## diamond cubic Si (Fd-3m), on the r2SCAN+D4 structure
r2SCAN meta-GGA results
remark: of the electrons alone, at long wavelengths
refractive index: 3.42
optical birefringence: 0.000
experiment: refractive index = 3.42 (mid-infrared)

## Ta<sub>2</sub>ZnO<sub>6</sub> (P4<sub>2</sub>/mnm)
revPBE+D3 results
remark: of the electrons alone, at long wavelengths
refractive index: 2.35
optical birefringence: 0.0776

## X2-Y2SiO5 (C2/c)
r2SCANh results
remark: of the electrons alone, at long wavelengths
refractive index: 1.79
optical birefringence: 0.0243
experiment: refractive index = 1.8 (at 420 nm, at emission peak wavelength)

## rock salt EuSe
HSE06+D3 results
remark: of the electrons alone, at long wavelengths
refractive index: 2.60
optical birefringence: 0.000
experiment: refractive index = 2.4 (infrared)

## Pb<sub>5</sub>P<sub>3</sub>O<sub>12</sub>Cl (P6<sub>3</sub>/m)
PBE+D3 results
remark: of the electrons alone, at long wavelengths
refractive index: 2.10
optical birefringence: 0.00301
experiment: refractive index = 2.06 (pyromorphite, at 589 nm, mean index), size of the birefringence = 0.008 (pyromorphite, single crystal, at 589 nm)

## LaPO<sub>4</sub> (P2<sub>1</sub>/c)
DFT-LDA results
remark: of the electrons alone, at long wavelengths
refractive index: 1.91
optical birefringence: 0.0588
experiment: refractive index = 1.84 (monazite, at 589 nm, greatest principal value)

## CdCl2-type NiCl<sub>2</sub>, on the r2SCAN+U+rVV10 structure
DFT (PBEsol) results
remark: on the structure from r²SCAN+U+rVV10, of the electrons alone, at long wavelengths
refractive index: 2.38
optical birefringence: 0.463

## rock-salt SrSe (Fm-3m)
PBE0 results
remark: of the electrons alone, at long wavelengths
refractive index: 2.15
optical birefringence: 0.000
experiment: refractive index = 2.22 (at 589 nm)

## MgBa<sub>3</sub>Sb<sub>2</sub>O<sub>9</sub> (P6<sub>3</sub>/mmc)
RPBE results
remark: of the electrons alone, at long wavelengths
refractive index: 1.99
optical birefringence: 0.0459

## 6H-ZnBa<sub>3</sub>Sb<sub>2</sub>O<sub>9</sub>
r2SCAN meta-GGA results
remark: of the electrons alone, at long wavelengths
refractive index: 1.98
optical birefringence: 0.0344

## orthorhombic GdFeO3, lattice parameters and atomic positions from r2SCAN+D3
HSE06 hybrid DFT results
remark: on the structure from r²SCAN+D3, of the electrons alone, at long wavelengths
refractive index: 2.26
optical birefringence: 0.0400

## 1:2 ordered perovskite Nb<sub>2</sub>MgBa<sub>3</sub>O<sub>9</sub>
r2SCAN+D3 results
remark: of the electrons alone, at long wavelengths
refractive index: 2.12
optical birefringence: 0.0323

## green phase CuY<sub>2</sub>BaO<sub>5</sub>, on the r2SCAN+D4 structure
HSE06 hybrid DFT results
remark: on the structure from r²SCAN+D4, of the electrons alone, at long wavelengths
refractive index: 2.05
optical birefringence: 0.0538

## α-Li<sub>3</sub>BO<sub>3</sub>
DFT (PBEsol) results
remark: of the electrons alone, at long wavelengths
refractive index: 1.64
optical birefringence: 0.0765

## chalcocyanite (CuSO<sub>4</sub>)
BLYP results
remark: of the electrons alone, at long wavelengths
refractive index: 2.65
optical birefringence: 0.546
experiment: refractive index = 1.733 (chalcocyanite, at 589 nm)

## K2CrO4 (Pnma)
r2SCAN meta-GGA results
remark: of the electrons alone, at long wavelengths
refractive index: 1.64
optical birefringence: 0.0182
experiment: refractive index = 1.722 (tarapacaite, α, orthorhombic, single crystal, at 589 nm)

## corundum-type Nb<sub>2</sub>Co<sub>4</sub>O<sub>9</sub>, on the r2SCAN+U structure
HSE06 hybrid DFT results
remark: on the structure from r²SCAN+U, of the electrons alone, at long wavelengths
refractive index: 2.20
optical birefringence: 0.0893

## B3 BeTe, on the r2SCAN structure
HSE06 hybrid DFT results
remark: on the structure from r²SCAN, of the electrons alone, at long wavelengths
refractive index: 2.60
optical birefringence: 0.000
experiment: refractive index = 2.65 (at 589 nm)

## orthorhombic KClO<sub>4</sub>
PBE0 results
remark: of the electrons alone, at long wavelengths
refractive index: 1.44
optical birefringence: 0.00308
experiment: refractive index = 1.4737 (orthorhombic, at 589 nm, single value)

## VYO<sub>4</sub> (I4<sub>1</sub>/amd), on the r2SCAN structure
r2SCAN with independent particles and HSE06's gap, at 589 nm results
refractive index: 2.08
optical birefringence: 0.182
experiment: refractive index = 1.98 (zircon type, at 589 nm, synthetic), size of the birefringence = 0.23 (tetragonal, single crystal, at 589 nm)

## BaSi2O5 (Pnma)
PBE+D3 results
remark: of the electrons alone, at long wavelengths
refractive index: 1.67
optical birefringence: 0.0327
experiment: refractive index = 1.617 (sanbornite (β, orthorhombic), at 589 nm, single value for biaxial crystal)

## Li2TiGeO5 (P4/nmm), on the r2SCAN+D4 structure
r2SCAN meta-GGA results
remark: of the electrons alone, at long wavelengths
refractive index: 1.87
optical birefringence: 0.0789

## DyFeO3 (Pnma)
HSE06+D3 results
remark: of the electrons alone, at long wavelengths
refractive index: 2.23
optical birefringence: 0.0506
experiment: size of the birefringence = 0.034 (orthorhombic perovskite, at 633 nm)

## Nb<sub>2</sub>CaO<sub>6</sub> (Pbcn), on the r2SCAN+rVV10 structure
r2SCAN meta-GGA results
remark: of the electrons alone, at long wavelengths
refractive index: 2.10
optical birefringence: 0.117
experiment: refractive index = 2.1 (along b, immersion in S-Se melts)

## hardystonite (ZnCa<sub>2</sub>Si<sub>2</sub>O<sub>7</sub>), on the r2SCAN+D4 structure
r2SCAN meta-GGA results
remark: of the electrons alone, at long wavelengths
refractive index: 1.70
optical birefringence: 0.00920
experiment: refractive index = 1.6718 (hardystonite, at 589 nm, in the basal plane)

## cubic perovskite MgKF<sub>3</sub>
HSE06 hybrid DFT results
remark: of the electrons alone, at long wavelengths
refractive index: 1.41
optical birefringence: 0.000
experiment: refractive index = 1.404 (at 632.8 nm)

## FeBaF<sub>4</sub> (Cmc2<sub>1</sub>)
DFT (PBEsol) results
remark: of the electrons alone, at long wavelengths
refractive index: 1.73
optical birefringence: 0.101

## orthorhombic CuGeO<sub>3</sub>, on the r2SCAN+U+rVV10 structure
HSE06 hybrid DFT results
remark: on the structure from r²SCAN+U+rVV10, of the electrons alone, at long wavelengths
refractive index: 1.87
optical birefringence: 0.148

## LiGaO2 (Pna21), on the r2SCAN structure
r2SCAN with independent particles and r2SCAN's gap, at 589 nm results
refractive index: 1.81
optical birefringence: 0.0152
experiment: refractive index = 1.7617 (single crystal, at 620 nm, greatest principal value)

## 3C-SiC (F-43m)
revPBE+D3 results
remark: of the electrons alone, at long wavelengths
refractive index: 2.63
optical birefringence: 0.000
experiment: refractive index = 2.63 (β (zincblende), at 671 nm, lithium light); SiC (phase not stated): size of the birefringence = 0.043 (single crystal, at 589 nm)

## chalcostibite CuSbS<sub>2</sub> (Pnma)
DFT-LDA results
remark: of the electrons alone, at long wavelengths
refractive index: 3.96
optical birefringence: 0.205

## tetragonal ADA (NH<sub>6</sub>AsO<sub>4</sub>)
HSE06 hybrid DFT results
remark: of the electrons alone, at long wavelengths
refractive index: 1.53
optical birefringence: 0.0774
experiment: refractive index = 1.58 (single crystal, at 550 nm, in the basal plane)